Task: estimate the rev-vdW-DF2 result for a neutral lattice vacancy (VB) (7-fold site) in α-elemental boron [R-3m, #166] (relative to the pure elements, supercell of 48 atoms) (remark: doubtful: it includes the strain energy of another functional's geometry).
Answer: defect formation energy 3.08 eV

Task: estimate the DFT-LDA result for Sn3PbSe4 [Pm-3m, #221].
Answer: volume 25.9 Å³/atom

Task: estimate the r²SCAN result for Ta3Nb4VN8 [Cm, #8].
Answer: energy of formation -1.32 eV/atom

Task: estimate the GGA-PBEsol result for a neutral missing N atom (VN) (site 8 of 8) in SiGe5N8 [Pm, #6] (28-site supercell) (remark: doubtful).
Answer: net spin moment of the cell 0.279 μB and largest spin moment on one atom 0.073 μB

Q: What does HSE06@PBE give for Ga3Al2P5 [Cm, #8]?
A: The calculated widest gap near the Fermi level is 2.232 eV and the calculated gap between filled and empty levels is 2.232 eV.

Q: What does GGA-PBEsol give for HgAlInTe4 [C2, #5]?
A: The mean distance from In to its 4 nearest neighbours is 2.809 Å.

Experiment gives Ag (Fm-3m) a Poisson's ratio of 0.37 (fcc), a longitudinal speed of sound of 3650 m/s (298 K), a transverse speed of sound of 1.59 km/s (293 K, isotropic solid) and a Debye temperature of 225 K (compiled low-temperature limit).
Q: What does GGA-PBEsol give for Ag [Fm-3m]?
A: The Poisson's ratio (Hill average) is 0.364, the longitudinal speed of sound in a polycrystal is 3.933 km/s, the transverse speed of sound in a polycrystal is 1.817 km/s and the elastic Debye temperature is 238.8 K.

Task: estimate the GGA-PBEsol result for Si-site P (PSi) (site 6 of 9) in GeSi3 [P3m1, #156] (doped with 2.78% phosphorus) (remark: doubtful: the moment doesn't fit the electron count, so bands are partly filled on this k-mesh).
Answer: net spin moment of the cell 0.699 μB and largest spin moment on one atom 0.029 μB

Task: estimate the PBE+D3 result for the (1 0 0) surface of PbFCl-type barium hydride chloride (8.8 Å slab).
Answer: ionization energy 4.97 eV

Q: What does HSE06@PBE give for Pb6S5Se [P-3m1]?
A: The calculated smallest direct gap is 0.599 eV.

As measured, GaP (cubic, F-43m) has a formation enthalpy of -102 kJ/mol.
Task: estimate the WC result for 2H-gallium monophosphide.
Answer: energy of formation -0.38 eV/atom

Q: What does r2SCAN+SOC give for a (010) surface slab of LaPt2GeSi (approximately 11 Å in thickness, {100}-oriented in the parent tetragonal frame, scandium in place of the outermost lanthanum)?
A: The density of states within about 0.2 eV of the Fermi level is 0.459 states/eV per atom.

Q: What does r²SCAN give for K6NbSbSe8 [R3, #146]?
A: The density is 3.445 g/cm³, the mean distance to the nearest neighbour is 2.772 Å, the lattice constant a is 11.68 Å, the lattice constant c is 13.23 Å, the mean distance from Sb to its 4 nearest neighbours is 2.504 Å and the mean distance from Nb to its 4 nearest neighbours is 2.411 Å.

Task: estimate the MACE-MPA-0 (machine-learned potential) result for the (10-10) surface of nickeline (nickel monoarsenide) (9.4 Å slab).
Answer: surface energy 0.79 J/m2

Task: estimate the SevenNet-0 (machine-learned potential) result for a neutral missing O atom (VO) in wurtzite beryllium monoxide (Be-rich limit, 36-atom supercell).
Answer: defect formation energy 3.15 eV

Task: estimate the r²SCAN result for S-site As (AsS) in beta-Zr2N2S (doped with 25% arsenic).
Answer: lattice constant a 3.610 Å, lattice constant c 13.13 Å, mean distance from the doped site to its 12 nearest neighbours 3.157 Å and change in volume per atom 1.647 %

Task: estimate the GGA-PBE result for Ba2TiPbO6 [P4mm, #99].
Answer: shear modulus (Hill average) 63.81 GPa, Young's modulus (Hill average) 158.7 GPa, elastic constant C11 229.1 GPa, elastic constant C12 70.98 GPa, elastic constant C13 62.36 GPa and elastic constant C33 122.9 GPa

Task: estimate the GGA-PBEsol result for the (0 0 1) surface of karrooite (magnesium dititanate) (5.1 Å slab).
Answer: electron affinity 3.47 eV

Task: estimate the optB88-vdW result for a 2D slab of InGaSe2 [R3m, #160] (2 layers thick).
Answer: mean electron mass 0.15 m_e

Q: What does GGA-PBEsol give for the (0 1 0) surface of RhPtO4 [Cmmm, #65] (12.8 Å slab)?
A: The calculated band gap is 0.00 eV.

Q: What does GGA-PBE give for a neutral missing Hf atom (VHf) in CrTiHfN3 [Imm2, #44] (relative to the pure elements, supercell of 30 atoms) (remark: doubtful)?
A: The defect formation energy is 2.62 eV.

Q: What does optB88-vdW give for a sheet of GaAsP2Se6 [R3] (1 layer)?
A: The calculated smallest direct gap is 1.165 eV.

Q: What does GGA-PBEsol give for the (1 0 0) surface of SnSiO4 [Pmn21, #31] (5.9 Å slab)?
A: The ionization energy is 7.54 eV.

Q: What does HSE06@PBE give for the (0 1 0) surface of SiGe [Imm2, #44] (H-terminated 3.9 Å slab)?
A: The electron affinity is 2.60 eV.

Q: What does r²SCAN give for a neutral missing O atom (VO) (3-fold site) in HfSnSiGeO8 [I-4m2, #119] (24-site supercell)?
A: The largest shift of a host atom is 0.381 Å.

Q: What does PET-MAD-S 1.6 (machine-learned potential) give for the (1 0 0) surface of TaNbTe8 [P422, #89] (19.9 Å slab)?
A: The surface energy is 0.06 J/m2.

Task: estimate the GGA-PBEsol result for a neutral missing As atom (VAs) in In2Al2P3As [P1, #1] (biaxial ε∥ = +0.5%, (001) plane in the ordered lattice's basis, cell size 32 atoms).
Answer: mean outward shift of the defect site's first shell of neighbours -0.219 Å and largest shift of a host atom 0.675 Å

Q: What does revPBE give for a neutral Ge-on-Si antisite (GeSi) (next to 1 C) in Si3CGe2 [Cm, #8] (relative to the pure elements, supercell of 30 atoms) (remark: doubtful: it includes the strain energy of another functional's geometry)?
A: The defect formation energy is 0.51 eV.

Q: What does r²SCAN give for a neutral missing Na atom (VNa) in sodium sulfhydrate [P21/m, #11] (36-site supercell)?
A: The net spin moment of the cell is 0.992 μB and the largest spin moment on one atom is 0.086 μB.

Q: What does rev-vdW-DF2 give for a sheet of Fe2AsCl [P4mm] (3 layers) (remark: doubtful)?
A: The work function is 4.94 eV.

Task: estimate the PBE+D3(BJ) result for a 2D slab of Mo2ReS3Se3 [Cm, #8] (1-layer-thick film).
Answer: energy of formation -0.55 eV/atom

Task: estimate the PBE+D3(BJ) result for the (0001) surface of hcp zinc metal [P63/mmc, #194] (9.8 Å slab).
Answer: density of states within about 0.2 eV of the Fermi level 0.206 states/eV per atom